First-principles data

formula & symmetry & case & theory & remark & result & expt. \\
\hline
ordered LaP$_{0.75}$Sb$_{0.25}$ & Pmmm & germanium-for-phosphorus substitution (GeP) (site 2 of 2), 1 in 12 & BEEF-vdW & doubtful: it includes the strain energy of another functional's geometry & ΔE$_{sub}$ 2.08 eV & - \\
Sc3Rh4Cu & R-3m & (10-10) surface, 3.8 Å film & HSE06 hybrid DFT & - & density of electronic states g(E) within roughly 0.2 eV on either side of the Fermi level 0.359 states/eV per atom & - \\
Sr2Zn4GeSi3 & P-4m2 & neutral Si-on-Zn antisite (site 3 of 3), 30-atom cell, from the pure elements & GGA-PBEsol & - & defect formation enthalpy ΔH$_f$ 0.57 eV & - \\
Ti$_3$Nb$_2$VN$_6$ & Pmm2 & - & r2SCAN meta-GGA & - & unit cell dimension a 3.014 Å; cell parameter along the b axis 4.277 Å; length of lattice vector c 9.109 Å & - \\
MgPd$_{14}$In & P4/mmm & neutral indium-on-palladium antisite (InPd) (site 1 of 5), 32-atom cell, from the pure elements & GGA-PBEsol & - & defect formation enthalpy ΔH$_f$ -1.73 eV & - \\
Ga$_6$AsP$_4$Sb & P1 & - & HSE06 hybrid DFT & - & mixing energy relative to Ga$_6$P$_5$Sb and Ga$_6$As$_5$Sb in the Cm structure -0.216 meV per atom & - \\
CsRbK$_2$Lu$_4$P$_4$O$_2$ & Amm2 & - & r2SCAN meta-GGA & - & calculated energy gap 0.45 eV & - \\
Sr2Zn3 & Cmce & (110) surface, 7.4 Å film & HSE06 hybrid DFT & - & calculated energy gap 0.00 eV & - \\
In4AlP3Sb2 & I-4m2 & - & PET-OMat-S (machine-learned potential) & - & elastic stiffness coefficient c$_{44}$ 34.66 GPa; ν$_{VRH}$ 0.278; theoretical Vickers hardness (H$_v$, empirical model) 3.957 GPa; speed of sound (longitudinal, polycrystalline) 4.258 km/s; isotropic aggregate V$_S$ 2.360 km/s; Debye temperature from elastic constants 254.7 K & - \\
NiAs-type AlP & P63/mmc & - & LAK & - & density of electronic states g(E) within roughly 0.4 eV on either side of the Fermi level 0.136 states/eV per atom & - \\
RhAsP & P1 & neutral rhodium-on-phosphorus antisite (RhP) (site 2 of 2), 36-atom cell & HSE06 hybrid DFT & - & calculated maximum bandgap in the neighbourhood of the Fermi energy 0.677 eV; calculated occupied-unoccupied gap 0.677 eV & - \\
wurtzite CdO & P63mc & - & r2SCAN meta-GGA & - & heat of formation -1.18 eV per atom & CdO (fcc, Fm-3m): formation enthalpy -258.2 kJ/mol (298 K) \\
Hf3Co2Zn3 & P31m & Ni substituting for Co, 1 in 6 & r2SCAN meta-GGA & - & density of electronic states g(E) within roughly 0.4 eV on either side of the Fermi level 0.641 states/eV per atom & - \\
Lu$_8$O$_8$H$_3$F$_5$ & R3m & - & r2SCAN meta-GGA & - & hole effective mass m$_h$* harmonically averaged over directions 1.707 mₑ; mixing energy relative to LuOF and LuOH in the R-3m structure 10.75 meV per atom & - \\
τ-MnAl & P4/mmm & bismuth-for-manganese substitution (BiMn), 1 in 16 & GGA-PBEsol & - & ΔE$_{sub}$ 3.41 eV & - \\
ordered GaP$_{0.6}$As$_{0.4}$ & Imm2 & (100) facet, 3.9 Å film & HSE06 hybrid DFT & - & surface energy σ 0.60 J/m² & - \\
RuSn2 & I4/mcm & In substituting for Sn, 1 in 16 & r²SCAN+SOC & doubtful: it includes the strain energy of another functional's geometry & ΔE$_{sub}$ 0.06 eV & - \\
delafossite ScCuO2 & R-3m & - & GGA-PBEsol & - & atomic volume 12.5 Å³ per atom & volume 12.75 Å³/atom (diffraction) \\
Ca$_2$IrO$_4$ & Cmmm & neutral iridium-on-calcium antisite (IrCa), 28-atom cell, from the pure elements & GGA-PBEsol & - & defect formation enthalpy ΔH$_f$ 6.40 eV & - \\
CdZn$_2$STe$_2$ & C222 & bismuth-for-tellurium substitution (BiTe), 25% Bi & r2SCAN meta-GGA & - & calculated occupied-unoccupied gap 0.000 eV & - \\
La4Au3Cu & Pmm2 & - & PET-OMat-S (machine-learned potential) & - & atomic volume 27.3 Å³ per atom & - \\
In$_4$AlAs$_2$Sb$_3$ & Imm2 & (100) facet, 6.6 Å film & HSE06 hybrid DFT & - & electron affinity 4.37 eV & - \\
HfZrCoSi$_2$ & C2/m & - & mBEEF & doubtful: it includes the strain energy of another functional's geometry & heat of formation -0.84 eV per atom & - \\
AgCdAlTe$_3$ & Cm & - & PET-OMat-S (machine-learned potential) & - & frequency of the lowest Γ-point optical mode (negative values denote imaginary frequencies) 30.48 cm-1 & - \\
BaSr$_2$MgSi$_2$O$_8$ & P-3m1 & gallium-for-silicon substitution (GaSi), 1 in 6 & r2SCAN meta-GGA & - & total magnetization of the cell 1 μ_B; maximum spin magnetic moment on a single atom 0.287 μ_B & - \\
RuIr7 & Fm-3m & neutral Ru-on-Ir antisite (next to 12 Ir), 32-atom cell, Ir-rich & HSE06 hybrid DFT & doubtful: it includes the strain energy of another functional's geometry & defect formation enthalpy ΔH$_f$ 0.01 eV & - \\
IrNiSn4 & P4/mmm & - & HSE06 hybrid DFT & doubtful: it includes the strain energy of another functional's geometry & heat of formation -0.29 eV per atom & - \\
ordered Hf$_{0.8}$Zr$_{0.2}$C & I4/mmm & (110) facet, 9.2 Å film & HSE12s & - & density of electronic states g(E) within roughly 0.2 eV on either side of the Fermi level 0.101 states/eV per atom & - \\
ordered Zr$_{0.75}$Ti$_{0.25}$Se & Fdd2 & - & r2SCAN meta-GGA & doubtful: the cells may differ in a second way, such as a distortion that only some of them made, so their differences needn't come from the stated change & mixing energy relative to TiSe and ZrSe in the Pnma structure 32.33 meV per atom & - \\
Cs$_5$Nb$_2$S$_4$Br$_9$ & Immm & neutral niobium-on-bromine antisite (NbBr) (site 1 of 3), 40-atom cell & HSE06 hybrid DFT & doubtful: two programs disagree under PBEsol & maximum spin magnetic moment on a single atom 4.587 μ_B & - \\
TiNbSe & P4/nmm & bromine-for-selenium substitution (BrSe), 1 in 8 & HSE06+D3(BJ) & - & density of electronic states g(E) within roughly 0.4 eV on either side of the Fermi level 0.426 states/eV per atom & - \\
Ga4NP2As & P3m1 & neutral Ga interstitial, 32-atom cell & GGA-PBEsol & - & density of electronic states g(E) within roughly 0.4 eV on either side of the Fermi level 0.106 states/eV per atom & - \\